Computed values

Task: estimate the r2SCAN+rVV10 result for Zn2InO4 (P-1, triclinic).
Answer: largest atomic moment 0.55 μB, magnetisation 0.00 T and lead of parallel spins over the best other order -29 meV per magnetic atom

Q: What does r2SCAN+rVV10 give for Y3GeTaCl5 (P21/m) (remark: the magnetic order is undecided)?
A: The largest atomic moment is 0.06 μB, the magnetisation is 0.00 T, the size of the spin polarisation at Fermi level is 29 % and the lead of parallel spins over the best other order is 3 meV per magnetic atom.

Task: estimate the r2SCAN+U+rVV10 result for V(AsO4)F (Cm, monoclinic) (remark: the magnetic order is undecided).
Answer: largest atomic moment 0.76 μB, magnetisation 0.11 T and lead of parallel spins over the best other order 0.0 meV per magnetic atom

Q: What does r²SCAN give for Nb2VMn3 (P6_3/mmc, hexagonal)?
A: The largest atomic moment is 2.65 μB, the magnetisation is 0.00 T and the size of the spin polarisation at Fermi level is 0.00 %.

Q: What does r²SCAN give for Pd2FeGa (I4/mmm, tetragonal)?
A: The largest atomic moment is 3.27 μB, the magnetisation is 0.00 T, the size of the spin polarisation at Fermi level is 0.00 % and the lead of parallel spins over the best other order is -4.4 meV per magnetic atom.

Q: What does r²SCAN give for Mn2GaSb (P4/nmm, tetragonal)?
A: The largest atomic moment is 3.90 μB, the magnetisation is 0.00 T, the size of the spin polarisation at Fermi level is 0.00 % and the lead of parallel spins over the best other order is -49 meV per magnetic atom.

Q: What does r²SCAN give for MgFeAg2 (Pmma) (remark: the magnetic order is undecided)?
A: The largest atomic moment is 3.05 μB, the magnetisation is 0.51 T, the size of the spin polarisation at Fermi level is 44 % and the lead of parallel spins over the best other order is 0.0 meV per magnetic atom.

Task: estimate the r²SCAN result for Ca2Gd2O5 (Cmcm, orthorhombic).
Answer: largest atomic moment 6.83 μB, magnetisation 0.00 T and lead of parallel spins over the best other order -2 meV per magnetic atom

Q: What does r²SCAN give for NiTiB6N6F6 (P312) (remark: the magnetic order is undecided)?
A: The largest atomic moment is 1.72 μB, the magnetisation is 0.11 T and the lead of parallel spins over the best other order is 0.0 meV per magnetic atom.

Q: What does LDA give for Nb3Mn3GaGe2 (P-62m, hexagonal) (remark: the magnetic order is undecided)?
A: The largest atomic moment is 1.20 μB, the magnetisation is 0.00 T, the size of the spin polarisation at Fermi level is 0.00 % and the lead of parallel spins over the best other order is -31 meV per magnetic atom.

Q: What does r²SCAN give for Hf3Fe6H8 (I4_1/a, tetragonal)?
A: The largest atomic moment is 2.59 μB, the magnetisation is 1.26 T, the size of the spin polarisation at Fermi level is 11 % and the lead of parallel spins over the best other order is 110 meV per magnetic atom.

Q: What does r²SCAN give for BaSnRuO5 (R-3m) (remark: the magnetic order is undecided)?
A: The largest atomic moment is 1.39 μB, the magnetisation is 0.00 T, the size of the spin polarisation at Fermi level is 0.00 % and the lead of parallel spins over the best other order is -8 meV per magnetic atom.

Q: What does r2SCAN+U give for Ni3Cr4NbO12 (R3) (remark: the magnetic order is undecided)?
A: The largest atomic moment is 2.39 μB, the magnetisation is 0.00 T and the lead of parallel spins over the best other order is -20.1 meV per magnetic atom.

Task: estimate the r²SCAN result for CaIr2O5 (P2/m, monoclinic).
Answer: largest atomic moment 0.36 μB, magnetisation 0.01 T and size of the spin polarisation at Fermi level 3 %

Task: estimate the r2SCAN+U+rVV10 result for MnInO(AsO4) (P-1, triclinic).
Answer: largest atomic moment 4.18 μB, magnetisation 0.00 T and lead of parallel spins over the best other order -17 meV per magnetic atom

Task: estimate the r2SCAN+U result for CrO(SO4) (C2/c, monoclinic) (remark: the magnetic order is undecided).
Answer: largest atomic moment 1.81 μB, magnetisation 0.00 T and lead of parallel spins over the best other order -1 meV per magnetic atom

Task: estimate the r²SCAN result for K2CuFe2(SH)S3 (Aem2, orthorhombic).
Answer: largest atomic moment 3.17 μB, magnetisation 0.00 T and lead of parallel spins over the best other order -63 meV per magnetic atom

Task: estimate the r²SCAN result for Ni6Ir (C2, monoclinic).
Answer: largest atomic moment 0.88 μB, magnetisation 0.80 T, size of the spin polarisation at Fermi level 61 % and lead of parallel spins over the best other order 21 meV per magnetic atom

Task: estimate the r²SCAN result for Ce3EuErN5 (P2_1/m, monoclinic) (remark: 4f moments left out; the magnetic order is undecided).
Answer: largest atomic moment 6.50 μB and lead of parallel spins over the best other order 4 meV per magnetic atom

Q: What does r²SCAN give for CuNiF8 (P2/c, monoclinic)?
A: The largest atomic moment is 0.54 μB, the magnetisation is 0.00 T and the lead of parallel spins over the best other order is -2 meV per magnetic atom.

Q: What does r²SCAN give for LaMnNi2 (P4/mmm, tetragonal)?
A: The largest atomic moment is 3.66 μB, the magnetisation is 0.03 T, the size of the spin polarisation at Fermi level is 6 % and the lead of parallel spins over the best other order is -145 meV per magnetic atom.

Measurements on Co0.75Mn0.25B (alloy, Pnma) find a saturation moment per atom of 0.2646 μB (VSM).
Q: What does r²SCAN give for MnCo3B4 (Pm, monoclinic)?
A: The largest atomic moment is 2.19 μB, the magnetisation is 0.42 T, the size of the spin polarisation at Fermi level is 64 % and the lead of parallel spins over the best other order is 12 meV per magnetic atom.

Task: estimate the r2SCAN+U result for NbW3O8 (Imm2, orthorhombic).
Answer: largest atomic moment 1.35 μB, magnetisation 0.00 T and lead of parallel spins over the best other order -2 meV per magnetic atom

Q: What does r2SCAN+rVV10 give for TaCo3CuAs4 (P4/nmm, tetragonal)?
A: The largest atomic moment is 0.91 μB, the magnetisation is 0.01 T and the size of the spin polarisation at Fermi level is 4 %.

Task: estimate the r²SCAN result for Mn3Ni2Be20Al5 (I-4m2, tetragonal).
Answer: largest atomic moment 2.61 μB, magnetisation 0.00 T, size of the spin polarisation at Fermi level 0.00 % and lead of parallel spins over the best other order -68 meV per magnetic atom

Task: estimate the r²SCAN result for VWSi2 (P2/m, monoclinic) (remark: the magnetic order is undecided).
Answer: largest atomic moment 1.27 μB, magnetisation 0.00 T, size of the spin polarisation at Fermi level 0.00 % and lead of parallel spins over the best other order -2 meV per magnetic atom

Q: What does r2SCAN+U+rVV10 give for MoSeF7 (P1, triclinic)?
A: The largest atomic moment is 1.74 μB, the magnetisation is 0.00 T and the lead of parallel spins over the best other order is -6 meV per magnetic atom.

Task: estimate the r²SCAN result for LiBa4YIr2O12 (R-3m, rhombohedral).
Answer: largest atomic moment 1.11 μB, magnetisation 0.00 T and lead of parallel spins over the best other order -58 meV per magnetic atom

Task: estimate the r2SCAN+U result for Mg30CoAlO32 (P4/mmm) (remark: the magnetic order is undecided).
Answer: largest atomic moment 1.83 μB, magnetisation 0.04 T and lead of parallel spins over the best other order 0.0 meV per magnetic atom

Q: What does r²SCAN give for Cu2Fe2TeSe3 (C2)?
A: The largest atomic moment is 3.40 μB, the magnetisation is 0.00 T and the lead of parallel spins over the best other order is -319 meV per magnetic atom.

Q: What does r²SCAN give for vanadium(II) sulfide (Pmmn, orthorhombic)?
A: The largest atomic moment is 2.34 μB, the magnetisation is 0.00 T and the lead of parallel spins over the best other order is -242 meV per magnetic atom.

Q: What does GGA-PBEsol give for Ti2MoMn (Fm-3m)?
A: The largest atomic moment is 1.35 μB, the magnetisation is 0.00 T, the size of the spin polarisation at Fermi level is 0.00 % and the lead of parallel spins over the best other order is -18 meV per magnetic atom.